First-principles data

Calculations on Mn2Pd3Ni (C2/m) with PBEsol+DMFT yield a largest lasting moment of a d shell in the paramagnet of 4.014 μB and a largest instantaneous moment of a d shell of 4.097 μB. Calculations on Cs2NaTa3O9 (P-3m1) with DFT-PBEsol yield a shear modulus (Hill average) of 121.7 GPa, a Young's modulus (Hill average) of 302.7 GPa, an elastic constant C11 of 359.4 GPa, an elastic constant C12 of 110.4 GPa and an elastic constant C13 of 125.6 GPa. Calculations on Hf3TiO8 (Cmmm) (lattice parameters set to Hf3ZrO8 values) with DFT-r2SCAN (remark: doubtful) yield a hole mass (harmonic mean over directions) of 0.695 m_e. Calculations on Fe2MnPd (Fm-3m) with PBEsol+SOC yield a density of states within about 0.2 eV of the Fermi level of 1.421 states/eV per atom, a largest spin moment on one atom of 2.636 μB and a largest orbital moment on one atom, in size of 0.055 μB. Experiment gives Ga2O3 (C2/m) a volume of 10.44 Å³/atom (273 K, diffraction). Calculations on Ga2O3 (P63/mmc) with MACE-MPA-0+D3(BJ) (machine-learned potential) yield a volume of 10.4 Å³/atom. Calculations on Fe3Co2Al3 (R3m) (pressure: 12 GPa) with DFT-PBEsol yield a density of states within about 0.2 eV of the Fermi level of 0.614 states/eV per atom, a spin polarisation near the Fermi level of 44.88 % and a largest spin moment on one atom of 2.303 μB. Calculations on Ir4HgGa3 (P4/mmm) with DFT-PBEsol yield an energy of formation of -0.14 eV/atom. With DFT-HSE06, we obtain for Nb2TaSiGe5 (C2) (+2.4% (001) biaxial strain) a calculated band gap of 0.00 eV. Calculations on NaCd2InSe4 (I-42m) (on the lattice of AgCd2InSe4) with PET-OMAD-S+D3(BJ) (machine-learned potential) yield an elastic constant C11 of 59.88 GPa, an elastic constant C12 of 54.70 GPa, an elastic constant C13 of 52.11 GPa, an elastic constant C33 of 61.56 GPa and an elastic constant C44 of -31.23 GPa. Calculations on CdHgZn4Te6 (P3m1) with Stillinger-Weber (force field) yield an elastic constant C44 of 15.99 GPa, a Poisson's ratio (Hill average) of 0.327, a longitudinal speed of sound in a polycrystal of 3.496 km/s, a transverse speed of sound in a polycrystal of 1.774 km/s and an elastic Debye temperature of 190.3 K. With optB88-vdW, we obtain for CdZrO3 (Pnma) a mean electron mass of 0.37 m_e. With rev-vdW-DF2, we obtain for WOBr4 (I4) a volume of 26.2 Å³/atom.